Computed values

When InHf₃C [Cmcm] is calculated with DFT (r2SCAN), the mean atomic volume is 18.3 A^3/atom. We ran r2SCAN+D3(BJ)-ATM on InSr [Cmcm] and found that its mean atomic volume is 34.6 A^3/atom. We ran DFT (PBEsol) on PtSn₃S₇Te [R3m] (+1% uniaxial strain along [0001]) and found that its mean atomic volume is 24.0 A^3/atom. Experiment gives IrSn2 (Fm-3m) a volume of 21.22 Å³/atom (diffraction). We ran DFT (PBEsol) on IrSn2 [Fm-3m] and found that its mean atomic volume is 21.3 A^3/atom. When Pd₅MnAs [P4/mmm] (-3% biaxial strain in the (001) plane) is calculated with DFT (PBEsol) (remark: not the ground state), the mean atomic volume is 14.8 A^3/atom. Experimentally, As8S9 (P2/c) has a volume of 24.85 Å³/atom (diffraction). When As₈S₉ [R3̄m] is calculated with rev-vdW-DF2, the mean atomic volume is 20.6 A^3/atom. When Mo₂Ti₃C₂N₃ [R3m] is calculated with PET-OMat-S (machine-learned potential), the mean atomic volume is 10.0 A^3/atom. When PdZrGe [Pnma] is calculated with DFT (PBEsol), the mean atomic volume is 16.7 A^3/atom. We ran hybrid DFT (HSE06) on AlRhRuTi [F4̄3m] and found that its mean atomic volume is 13.6 A^3/atom. We ran rigid-ion Morse (force field) on Ca2Al2O5 [Ima2] and found that its mean atomic volume is 11.2 A^3/atom. We ran PET-OMat-S (machine-learned potential) on AuV₂ [C2/m] and found that its mean atomic volume is 14.9 A^3/atom. When Ga₂Ag₂La [I4/mmm] is calculated with BEEF-vdW, the mean atomic volume is 22.0 A^3/atom. We ran SevenNet-0 (machine-learned potential) on Nb₅Ta₂ [I4/mmm] and found that its mean atomic volume is 18.3 A^3/atom. We ran DFT (PBEsol) on NbHfPbCaO₆ [P4/nmm] and found that its mean atomic volume is 13.2 A^3/atom. In experiments on unstrained Li3Sb (P63/mmc), the volume is 19.88 Å³/atom (diffraction). We ran rSCAN on hexagonal Li₃Sb [P6₃/mmc] (+3.6% biaxial strain in the (0001) plane) and found that its mean atomic volume is 21.3 A^3/atom. When BiSnCu₂Au₂ [Cmcm] is calculated with DFT (r2SCAN), the mean atomic volume is 19.2 A^3/atom. In the lab, VS (P63/mmc) at ambient pressure shows a volume of 14.21 Å³/atom (diffraction). When NiAs-type VS [P6₃/mmc] (at 5 GPa) is calculated with SevenNet-l3i5 (machine-learned potential), the mean atomic volume is 12.9 A^3/atom. We ran HSE06+D3 on CSe₂ [P4₂/mnm] (at 4 GPa) and found that its mean atomic volume is 23.5 A^3/atom. We ran DFT (PBEsol) on Ga₂AlIn₃P₃Sb₃ [P31c] and found that its mean atomic volume is 27.0 A^3/atom. We ran DFT (PBEsol) on CuCo₆Ta [P4/mmm] (+2% uniaxial strain along [001]) and found that its mean atomic volume is 11.4 A^3/atom. When SnSrCu₂Se₄ [I4̄2m] (at 6 GPa) is calculated with DFT (r2SCAN), the mean atomic volume is 22.2 A^3/atom. We ran DFT (r2SCAN) on GaMn₄Si₃ [R3] and found that its mean atomic volume is 12.4 A^3/atom. When AlIn₅As₆ [Pm] is calculated with PET-MAD-S 1.6 (machine-learned potential), the mean atomic volume is 27.4 A^3/atom. We ran DFT (r2SCAN) on BiLuC₃N₆ [R3] (+2% biaxial strain in the (0001) plane) and found that its mean atomic volume is 16.7 A^3/atom.